| Crystal | Space group | System | Method | Remark | Result | experimental value |
|---|---|---|---|---|---|---|
| TiRh3In2 | Cmmm | - | DFT (r2SCAN) | - | density of states within about 0.4 eV of the Fermi level 0.461 states/eV per atom | - |
| ordered Zr₀.₅Ti₀.₅Te₂ | P2/m | vanadium dopant on a zirconium site, 1 of 4 replaced | HISS | - | net spin moment of the cell 1.996 μB; largest spin moment on one atom 2.101 μB | - |
| Al₆Ni₅Pt | Pmmm | neutral nickel-site vacancy (VNi) (site 1 of 3), 24-atom supercell | SOGGA11 | - | density of states within about 0.4 eV of the Fermi level 0.428 states/eV per atom | - |
| Sc2FeIr5B2 | P4/mbm | Ga substituting for B, 1 in 8 | DFT (r2SCAN) | - | density of states within about 0.4 eV of the Fermi level 0.304 states/eV per atom; spin polarisation near the Fermi level 2.62 %; net spin moment of the cell 18.25 μB; largest spin moment on one atom 3.436 μB | - |
| FeMn₂As | F4̄3m | neutral manganese-site vacancy (VMn) (next to 4 As and 4 Mn), 32-atom supercell, referenced to the pure elements | optB88-vdW | doubtful: it includes the strain energy of another functional's geometry | formation energy -0.40 eV | - |
| AuNb₂C | R3̄m | neutral niobium interstitial (Nbᵢ), 28-atom supercell | WC | - | density of states within about 0.4 eV of the Fermi level 0.510 states/eV per atom | - |
| Sn₃Mg₄ | Immm | - | vdW-DF2 | doubtful: it includes the strain energy of another functional's geometry | formation energy 0.03 eV/atom | - |
| Mg6ZnGa | Fmmm | Au substituting for Mg (next to 2 Ga, 8 Mg and 2 Zn), 1 in 24 | optB88-vdW | doubtful: it includes the strain energy of another functional's geometry | substitution energy -1.01 eV | - |
| GaPd₄Y₅ | P4/mmm | neutral boron interstitial (Bᵢ), 40-atom supercell | DFT (r2SCAN) | - | density of states within about 0.4 eV of the Fermi level 0.554 states/eV per atom | - |
| CuPtSc | I4mm | (110)-oriented surface, t_film = 9.5 Å | DFT (r2SCAN) | - | density of states within about 0.2 eV of the Fermi level 0.517 states/eV per atom | - |
| A15 RhNb₃ | - | - | DFT (r2SCAN) | - | lattice constant a 5.146 Å; density 9.300 g/cm³; mean distance to the nearest neighbour 2.649 Å; mean distance from Rh to its 12 nearest neighbours 2.877 Å | a = 5.132 Å |
| IrBaAs₂ | - | (001) surface slab, thickness ≈ 11 Å, indices referred to the ordered cell, Co substituted for the outermost Ir | DFT-PBEsol | - | mean distance to the nearest neighbour 2.629 Å; height between the outermost atoms 9.061 Å; distance from a replaced site to the nearest atom of the rest of the film 2.292 Å | - |
| 9M-IrBaO₃ | - | nitrogen dopant on an oxygen site (NO) (site 1 of 6), 1 of 18 replaced | DFT-PBEsol | - | substitution energy 2.94 eV | - |
| AlPtBa₂ | R3m | (112̄0)-oriented surface, t_film = 4.4 Å | HSEsol | doubtful | density of states within about 0.2 eV of the Fermi level 0.381 states/eV per atom | - |
| GaAl₅In₂Te₄S₄ | Cm | - | r2SCAN+D3(BJ) | doubtful: the gap is so narrow that the bands may be inverted | mean electron effective mass 0.52 m_e | - |
| Rh₂BaB₂ | I4/mmm | - | hybrid DFT (HSE06) | - | density of states within about 0.4 eV of the Fermi level 0.196 states/eV per atom | - |
| CuAgO₂ | P6₃/mmc | neutral oxygen-site vacancy (VO), 32-atom supercell | DFT-PBEsol | - | density of states within about 0.4 eV of the Fermi level 0.632 states/eV per atom; spin polarisation near the Fermi level 5.47 %; net spin moment of the cell 6.738 μB; largest spin moment on one atom 0.733 μB | - |
| NbTaHf₂O₈ | Cmm2 | - | SevenNet-l3i5 (machine-learned potential) | - | volume 12.5 Å³/atom | - |
| MnYSiN | - | (100) surface slab, thickness ≈ 7 Å, indices referred to the ordered cell, Co substituted for the outermost Mn | DFT-PBEsol | - | density of states within about 0.2 eV of the Fermi level 0.319 states/eV per atom; spin polarisation near the Fermi level 19.41 %; largest spin moment on one atom 1.703 μB | - |
| Bi₃Zn₂Ca₂ | P1̄ | indium dopant on a bismuth site (InBi) (next to 1 Bi, 6 Ca and 1 Zn), 1 of 12 replaced | N12 | - | density of states within about 0.4 eV of the Fermi level 0.224 states/eV per atom | - |
| Cu2ZnSiS2Se2 | P1 | - | DFT-PBEsol | doubtful: it relaxed to a cell whose proportions differ from the given one's by over 8% | volume 19.0 Å³/atom | - |
| RhSrO₆I | P312 | - | DFT-PBEsol | - | hole mass (harmonic mean over directions) 2.671 m_e; shear modulus (Hill average) 45.86 GPa; Young's modulus (Hill average) 119.6 GPa; elastic constant C11 216.4 GPa; elastic constant C12 111.5 GPa | - |
| Sn₄Pd₂Ir | - | (101̄1) surface slab, thickness: approx. 11 Å, indexing: ordered cell | v2-sregTM | - | density of states within about 0.2 eV of the Fermi level 0.511 states/eV per atom | - |
| VW₂Ta₂C₅ | I4/mmm | (110)-oriented surface, t_film = 4.4 Å | DFT-PBEsol | - | work function 3.85 eV | - |